- C14H12BNO8 (P-1): r²SCAN+rVV10 formation energy -0.57 eV per atom
- copper metagermanate (CuGeO3) (R-3, #148): HSE06 hybrid DFT computed band gap 4.31 eV; vs experimental value: band gap = 3.47 eV (dehydrated dioptase type, powder, 300 K, UV-VIS reflectance)
- Y5CuZn4 (P4/mmm, #123): r2SCAN meta-GGA states at the Fermi level 0.87 per eV per atom
- beta-magnesium sulphate: r2SCAN meta-GGA shear modulus 37.4 GPa, Young's modulus 84.4 GPa, Poisson ratio 0.13, density 2.86 g/cm³, hydrostatic bulk modulus 38.0 GPa, universal anisotropy index 0.23; vs experimental value: MgSO4 (Cmcm): density = 2.93 g/cm³, bulk modulus = 64.11 GPa (neutron powder diffraction to 6.4 GPa at room temperature)
- FeGeOS (Pca2_1, #29): r2SCAN meta-GGA quadrupole coupling size (S) 6.94 MHz, highest NQR line (S) 3.53 MHz
- CaAgHgBr5 (C2/c): r²SCAN+rVV10 energy above hull 89 meV/atom, cohesive energy 2.78 eV/atom, density 4.56 g/cm³, formation energy with spin-orbit coupling -1.080 eV/atom
- Sr2Au3InGe4 (P-4m2): r2SCAN meta-GGA interband ε2 (3 eV) 12, interband ε2 (5 eV) 6.5
- Cs3RbTl2Br6 (C2/m): r²SCAN+rVV10 formation energy -1.64 eV per atom
- NiRh4Ir4 (I4/mmm, #139): r2SCAN meta-GGA volume 13.6 Å³ per atom
- BaAgPuTe3 (Cmcm, #63): r²SCAN+rVV10 electron mass (along c) 3.9 m_e, electron mass (along a) 7.3 m_e
- Ba3Pd4In4 (I-43m, #217): r2SCAN meta-GGA quadrupole coupling size (Pd) 43.0 MHz, highest NQR line (Pd) 12.9 MHz, field gradient Vzz (In) -16.0 ×10²¹ V/m², field gradient's asymmetry (In) 0.00, quadrupole coupling size (In) 298 MHz, highest NQR line (In) 49.7 MHz
- Mn2Co2RhPtAl2 (P-4m2, #115): r2SCAN meta-GGA formation energy -0.65 eV per atom
- CsIn2PuBr6 (P1, #1): r²SCAN+U volume 41.6 Å³ per atom
- Mg2Ir3Al9 (Cmcm, #63): r2SCAN meta-GGA states at the Fermi level per eV per atom of its element (Ir 5d) 0.28, states at the Fermi level per eV per atom of its element (Al 3p) 0.28
- CaSc4Se5 (C2/m, #12): HSE06 hybrid DFT computed band gap 0.00 eV
- BaZnGa2Sn (Imm2, #44): r2SCAN meta-GGA computed band gap 0.00 eV
- Ti6ZnGa (P4/mmm, #123): r2SCAN meta-GGA elastic constant (C11) 169 GPa, elastic constant (C12) 75.3 GPa, elastic constant (C13) 85.3 GPa, elastic constant (C33) 170 GPa, elastic constant (C44) 83.6 GPa, elastic constant (C66) 79.8 GPa
- Cm2MoN4 (Fddd, #70): r2SCAN meta-GGA largest spin moment within a sphere 6.37 μB, best other order less best altermagnet -5.1 meV per magnetic atom
- Zr2Pd3Pt4 (C2/m, #12): r2SCAN meta-GGA formation energy -0.86 eV per atom
- Tl8HgS4 (R-3m, #166): r²SCAN+rVV10 mean Bader charge (Tl) 0.50 e, mean Bader charge (Hg) -0.12 e, mean Bader charge (S) -0.97 e
- CaLa2Rh (P6_3/mmc, #194): r2SCAN meta-GGA computed band gap 0.00 eV
- Ca2Pt6As (C2/m, #12): r2SCAN meta-GGA width of hyperbolic range 0.00 eV, mean interband ε2 from 800 to 2500 nm 42
- C26H36N2O4 (P-1, #2): r²SCAN+rVV10 electron density of states mass 13 m_e, effective density of conduction states at 300 K 1.2e+21 per cm³, distance to the next conduction band 0.03 eV, hole mass 7.6 m_e, hole density of states mass 8.9 m_e, effective density of valence states at 300 K 6.6e+20 per cm³
- C2H4N4S (P2_1/c, #14): r²SCAN+rVV10 bulk modulus 18 GPa